How well do first-principles methods describe C10H8O5 (P-1)?

Volume. Calculations give 9.67 Å³/atom with r2SCAN+rVV10. Experiment gives 10.29 Å³/atom (150 K, diffraction).